DFT results

Q: What does DFT (PBEsol) give for Hf3SiO4 (Imm2)?
A: The volumetric mass density is 10.75 g/cc, the mean nearest-neighbour (NN) spacing is 2.196 Å, the length of lattice vector a is 2.920 Å, the lattice constant b is 12.58 Å, the c is 5.280 Å and the Hf-site bond distance averaged over the first neighbor shell is 2.202 Å.

Q: What does DFT (PBE) give for KGaF4 (I4/mcm)?
A: The volumetric mass density is 3.203 g/cc.

Measurements on CsCdSb (P4/nmm) find a = 4.888 Å (single crystal, 100 K, single-crystal X-ray diffraction).
Q: What does DFT (PBEsol) give for CsCdSb (P4/nmm)?
A: The volumetric mass density is 5.746 g/cc, the mean nearest-neighbour (NN) spacing is 3.217 Å, the length of lattice vector a is 4.896 Å, the c is 8.852 Å and the average nearest-neighbor distance at the 9-coordinate Cs site is 3.856 Å.

Q: What does DFT (r2SCAN) give for InGaAlAs3 (P6_3mc)?
A: The volumetric mass density is 4.898 g/cc, the mean nearest-neighbour (NN) spacing is 2.487 Å, the length of lattice vector a is 4.100 Å, the c is 20.32 Å and the average nearest-neighbor distance at the 4-coordinate As site is 2.522 Å.

Task: estimate the DFT (r2SCAN) result for CsCl-type LiAu (Pm-3m) (+2% equibiaxial strain in (111)).
Answer: volumetric mass density 11.26 g/cc and perpendicular strain ε⊥ along the (111) normal -0.999 %

Q: What does DFT (PBEsol) give for Sc2FeO3S (P-6m2) (spins alternating (10-10) planes)?
A: The volumetric mass density is 3.842 g/cc and the mean nearest-neighbour (NN) spacing is 2.063 Å.

In the lab, unstrained BaZrO3 (cubic, Pm-3m) shows a density of 6.26 g/cm³ (theoretical (X-ray) density).
Q: What does DFT (PBE) give for cubic perovskite BaZrO3 (-0.8% equibiaxial strain in (110))?
A: The volumetric mass density is 6.107 g/cc, the mean nearest-neighbour (NN) spacing is 2.281 Å, the minimum first-shell distance around Ba is 2.971 Å, the largest Ba–ligand distance in the first coordination shell is 3.011 Å and the perpendicular strain ε⊥ along the (110) normal is 0.535 %.

As measured, GaAs (P63mc) has a = 3.989, c = 6.564 Å (powder). As measured, GaAs (F-43m) has a density of 5.32 g/cm³ (semi-insulating).
Task: estimate the DFT (PBEsol) result for 2H-GaAs.
Answer: volumetric mass density 5.300 g/cc, mean nearest-neighbour (NN) spacing 2.448 Å, length of lattice vector a 3.990 Å, c 6.575 Å and shortest Ga–X distance (X any atom) 2.448 Å